Calculated properties

When tetragonal AlGa4P4As [I-4m2] is calculated with MACE-MPA-0 (machine-learned potential) (remark: without LO-TO splitting), the highest-frequency Γ mode without LO–TO splitting is 423 cm^-1. We ran r2SCAN on tetragonal ZnBeSi2As4 [I-4] and found that its volume per atom is 20.2 Å³ per atom. We ran optB88-vdW on tetragonal Al2PtNi [P4/mmm] (on the lattice of RuPtAl2) (remark: without LO-TO splitting) and found that its highest-frequency Γ mode without LO–TO splitting is 298 cm^-1. We ran HSE06 on triclinic BiLi2RbBrCl5 [P1] and found that its calculated band gap is 4.66 eV. We ran LDA on CaVO3 [Cmcm] and found that its volume per atom is 16.1 Å³ per atom. We ran r2SCAN on tetragonal Pt2Si (diplatinum silicide) [I4/mmm] (-2.4% biaxial strain in the (100) plane) and found that its density of states within about 0.2 eV of the Fermi energy is 0.277 states/eV per atom, its mean Fermi velocity ⟨vF⟩ is 9.385 10⁵ m/s, its strain energy per atom is 14.57 meV atom⁻¹ and its mean in-plane normal stress in the tension-positive convention is -6.219 GPa. When monoclinic AgBaI2Br [C2] is calculated with PBEsol+D3(BJ), the formation energy per atom is -1.61 eV atom⁻¹. We ran PBEsol on CsK2Cl3 [P-3m1] (on the lattice of CsK2Br3) and found that its lowest optical phonon frequency at Γ (imaginary shown as negative) is 38.10 cm^-1. When tetragonal AuTi7 [P4/mmm] is calculated with PBEsol, the elastic stiffness c33 is 135.3 GPa, the elastic stiffness c44 is 60.68 GPa, the Poisson's ratio (Voigt–Reuss–Hill average) is 0.408, the aggregate compressional wave velocity VP is 4.881 km/s, the polycrystalline transverse sound velocity is 1.919 km/s and the Debye temperature derived from elastic moduli is 254.2 K. We ran PET-OMAD-S (machine-learned potential) on cubic ordered Ga0.75Al0.25Sb [P-43m] (at 4 GPa) and found that its direction-averaged lattice contribution to the thermal conductivity at 300 K is 22.50 W m⁻¹ K⁻¹ and its isotropic average of the lattice thermal conductivity tensor at 300 K in the absence of isotopic disorder is 23.06 W m⁻¹ K⁻¹. We ran HSE06 on monoclinic ordered Sn0.25Si0.375Ge0.375 [Pm] and found that its volume per atom is 24.6 Å³ per atom. We ran HSE06 on Fe9ZnCd2 [Cmmm] and found that its magnetization M is 2.17 μ_B/atom. We ran PBEsol on monoclinic Y4N2O3 [C2/m] and found that its static εr is 20.0. We ran PBEsol on tetragonal Sn4PtIr [P4/mmm] (+1.6% biaxial strain in the (001) plane) and found that its mean in-plane normal stress in the tension-positive convention is 2.842 GPa. When trigonal ordered Cd0.2Zn0.8Te [P3m1] is calculated with PET-OMat-S (machine-learned potential), the elastic stiffness c44 is 16.47 GPa, the Poisson's ratio (Voigt–Reuss–Hill average) is 0.299, the aggregate compressional wave velocity VP is 3.485 km/s, the polycrystalline transverse sound velocity is 1.865 km/s and the Debye temperature derived from elastic moduli is 197.6 K. When delafossite PdCoO2 [R-3m] (-1.2% biaxial strain in the (0001) plane) is calculated with PET-MAD-S 1.6 (machine-learned potential), the volume per atom is 10.0 Å³ per atom. When trigonal MnLaSbO6 [P312] (-3% biaxial strain in the (10-10) plane, other dimensions held) is calculated with B3PW91, the magnetization M is 0.33 μ_B/atom. We ran GFN1-xTB (tight binding) on monoclinic SnSi4Ge2C [Cm] (-1.5% biaxial strain in the (001) plane) and found that its lowest optical phonon frequency at Γ (imaginary shown as negative) is -46.19 cm^-1. We ran v2-sregTM on Fe3GaAl2 [P4/mmm] (-1.2% biaxial strain in the (001) plane) and found that its density of states within about 0.2 eV of the Fermi energy is 1.038 states/eV per atom, its spin polarization P close to the Fermi level is -75.24 % and its maximum local spin moment is 0.804 μ_B. When CrCuTe4 [P2/m] is calculated with r2SCAN (remark: without LO-TO splitting), the highest-frequency Γ mode without LO–TO splitting is 238 cm^-1. When tetragonal Ga2TiIn [P4/mmm] is calculated with HSE06 (remark: without LO-TO splitting), the highest-frequency Γ mode without LO–TO splitting is 222 cm^-1. When tetragonal CdMg2O3 [P42/mmc] is calculated with r2SCANh, the calculated minimum direct band gap is 2.587 eV. We ran PET-MAD-S 1.6 (machine-learned potential) on zircon-type LuVO4 [I41/amd] (+1.2% uniaxial strain along [001]) and found that its strain energy per atom is 1.436 meV atom⁻¹ and its axial stress under uniaxial loading (tensile positive) is 2.954 GPa. When tetragonal Sn2Au5 [P4/mmm] is calculated with PBEsol, the formation energy per atom is -0.04 eV atom⁻¹. When monoclinic SnZnNa2STe3 [Cm] is calculated with optB88-vdW (remark: doubtful: it includes the strain energy of another functional's geometry), the formation energy per atom is -0.58 eV atom⁻¹. We ran vdW-DF-C09 on Y2C3N6 [C2/m] and found that its formation energy per atom is -1.05 eV atom⁻¹. When tetragonal ordered Ga0.5Al0.5N [P4/nmm] (+0.8% biaxial strain in the (001) plane) is calculated with LDA, the calculated minimum direct band gap is 1.969 eV. When orthorhombic ordered Al0.25Ga0.75N [Pmm2] is calculated with HSE06, the calculated band gap is 3.54 eV. When Al0.25Ga0.75N (alloy, P63mc) is measured, the band gap is 3.95 eV (film, 106 nm, 300 K, spectroscopic ellipsometry). When rhombohedral AlBP2 [R3m] (at 3 GPa) is calculated with r2SCAN-L, the volume per atom is 15.5 Å³ per atom. When Sc5Ga3N8 [R-3m] is calculated with PBEsol, the elastic stiffness c13 is 102.6 GPa, the elastic stiffness c33 is 430.1 GPa, the elastic stiffness c44 is 94.44 GPa, the Poisson's ratio (Voigt–Reuss–Hill average) is 0.275, the aggregate compressional wave velocity VP is 8.283 km/s and the polycrystalline transverse sound velocity is 4.614 km/s. When tetragonal W4Ti [I4/m] is calculated with SG4, the density of states within about 0.2 eV of the Fermi energy is 0.557 states/eV per atom. When trigonal Hf3Fe2MnSb6 [P-31m] is calculated with PBEsol, the aggregate compressional wave velocity VP is 4.674 km/s, the polycrystalline transverse sound velocity is 2.603 km/s and the Debye temperature derived from elastic moduli is 317.1 K.